Calculated properties

Within BLYP, K2MnCl4Br2 (space group I4/mmm) is found to have an atomic volume of 28.9 A^3/atom.

LaMoO4 (space group C2/c) was studied in HSE06, where its atomic volume equals 13.7 A^3/atom.

Within r2SCAN, Ca6SnSe2S6 (space group Fm-3m) is found to have a lowest optical phonon frequency at Γ (imaginary shown as negative) of 91.69 cm-1.

In2GaAl2Sb5 (space group I-4m2) was studied in HSE06, where its calculated band-gap energy equals 0.99 eV.

Li3In (space group Fm-3m) (external pressure of 3 GPa) was studied in BEEF-vdW, where its density of states within about 0.2 eV of the Fermi energy equals 0.377 states/eV per atom and its average Fermi velocity equals 8.774 10⁵ m/s.

LaCu2Zn2 (space group I4/mmm) (+3% biaxial strain in the (110) plane) was studied in HSE06, where its lowest optical phonon frequency at Γ (imaginary shown as negative) equals 92.21 cm-1.

CsRbTe (space group P4/nmm) was studied in PBEsol+D3(BJ)-ATM, where its lowest optical phonon frequency at Γ (imaginary shown as negative) equals 40.03 cm-1, its relative permittivity ε_r (electronic contribution, averaged over directions) equals 3.673, its orientationally averaged refractive index in the long-wavelength limit equals 1.916 and its extraordinary minus ordinary refractive index equals 0.004.

Within r2SCAN, Co6CuRuAl4 (space group I4mm) (remark: doubtful: it relaxed to a cell whose proportions differ from the given one's by over 8%) is found to have a magnetic moment of 0.83 Bohr magnetons per atom.

Ni2Ga2Al (space group P-3m1) was studied in r2SCAN, where its ρ × λ parallel to the c axis equals 16.19 10⁻¹⁶ Ω m².

Mg2CdZnTe4 (space group Pmm2) (under +1.12% shear between [010] and [100]) was studied in LDA, where its E_strained − E_unstrained equals 0.287 meV per atom and its shear stress component equals 0.120 GPa.

Within r2SCAN, GaAlN2 (space group Pmm2) is found to have a low-frequency dielectric constant of 8.9.

When unstrained SnTe (Fm-3m) is measured, the volume is 31.45 Å³/atom (diffraction). tin(II) telluride (SnTe) (space group R-3m) (+1.5% equibiaxial strain in (0001)) was studied in optPBE-vdW, where its atomic volume equals 36.3 A^3/atom.